Sn3S4Se2 (space group C2/m), nanosheet, 2 monolayers by PBE+D3(BJ) -> ionization potential 6.1 eV
Ba2LaRuO6 (space group R-3) by DFT-PBEsol -> magnetic moment 0.3 Bohr magnetons per atom
GaAlNAs(11-20) surface (space group P3m1), film 7.1 angstroms in thickness by DFT-PBEsol -> EA 4.5 eV
ordered Sn0.25Si0.75(11-20) surface (space group P3m1), d_slab = 6.0 Å, hydrogen termination by DFT-PBEsol -> film thickness t between the outermost non-hydrogen atom centers 4.217 angstrom, smallest separation between two non-hydrogen atoms 2.352 angstrom
zinc-blende tin carbide(110) surface, d_slab = 3.6 Å, hydrogen termination by HSE06+D3(BJ) -> EA 1.6 eV
TiNbGe4(110) surface (space group F222), film 4.3 angstroms in thickness by PET-OMAD-S (machine-learned potential) -> surface formation energy 1.3 J/m2
2H-tin(IV) sulfide (space group P-3m1), nanosheet, 4 monolayers by PBE+D3(BJ) -> average nearest-neighbor distance 2.583 angstrom, thickness excluding van der Waals radii 20.43 angstrom, average interlayer distance d 5.822 angstrom
Ge2SSe (space group Pmc21), sheet, 1 layer by PBE0@PBE -> ionization potential 5.3 eV [observed: Ge2SSe (alloy, Pnma): ionisation energy 5.6 eV (XPS)]
YScAlN3 (space group Imm2) by DFT-PBE -> unit-cell parameter a 3.167 angstrom, lattice parameter b 4.681 angstrom, length of lattice vector c 9.526 angstrom, ρ 4.771 g cm⁻³, average nearest-neighbor distance 2.168 angstrom, mean nearest-neighbour (NN) distance of yttrium for a coordination number of 6 2.349 angstrom
ordered In0.5Ga0.5As0.5Sb0.5 (space group R3m), neutral Ga vacancy, 28-atom host supercell, chemical potentials taken from the elemental phases by DFT-PBE -> defect formation energy 2.0 eV
ordered ZnSe0.5S0.25Te0.25 (space group Pm) by HSE06@PBE -> computed VBM–CBM gap 1.7 eV
gallium(II) selenide, neutral Se vacancy in a sheet, supercell of 36 atoms by DFT-PBEsol -> ionization potential 5.5 eV
TaP (space group P-6m2), Te substituting for P, under -1.2% of biaxial strain in the (0001) plane, 12.5% Te by DFT-PBE -> unit-cell parameter a 3.281 angstrom, length of lattice vector c 3.448 angstrom, average of the 6 shortest interatomic distances from the doping site 2.673 angstrom, volumetric strain based on volume per atom 2.332 %
KCrSbAsS7 (space group P1) by DFT-PBEsol -> average electron effective mass 0.64 m0
Ti2CN(11-20) surface (space group R-3m), film 7.5 angstroms in thickness by DFT-r2SCAN -> near-Fermi-level density of states (DOS, window half-width ≈ 0.2 eV) 0.319 states/eV per atom
NaLiH4O2Cl2 (space group Cmcm) by DFT-r2SCAN -> enthalpy of formation -1.5 eV per atom
B3N2As(100) surface (space group Imm2), film 8.6 angstroms in thickness by DFT (LDA) -> surface formation energy 0.7 J/m2
ordered MoS0.5Se1.5 (space group P3m1), neutral H interstitial, supercell of 24 atoms by PBE+D3(BJ) -> largest atomic shift in the host crystal 0.056 angstrom
ordered W0.25Mo0.75Te2 (space group Imm2), neutral Te vacancy (site 2 of 4), supercell of 24 atoms by PBE0 -> computed largest energy gap near the Fermi level 1.146 eV, computed highest occupied to lowest unoccupied eigenvalue gap 1.146 eV
MnBi2S4 (space group R-3m), nanosheet, 1L nanosheet by rev-vdW-DF2 -> EA 4.9 eV
α-ZrSi (space group Pnma), (001) surface, 5.3 Å film by DFT (LDA) -> near-Fermi-level density of states (DOS, window half-width ≈ 0.2 eV) 1.057 states/eV per atom
NbW2(010) surface (space group Cmmm), film 6.8 angstroms in thickness by DFT-PBE -> average nearest-neighbor distance 2.737 angstrom, slab thickness between the outermost nuclei 4.639 angstrom, shortest nearest-neighbor distance 2.699 angstrom
titanium(IV) sulfide (space group P-3m1) by PBE+D2 -> mean magnitude of the group velocity on the Fermi surface 3.336 10⁵ m/s
Si2GeC (space group P-4m2) by WC (remark: doubtful: it includes the strain energy of another functional's geometry) -> energy of mixing ΔE_mix (reference states: SiGe and SiC, both in space group F-43m) 401.4 meV per atom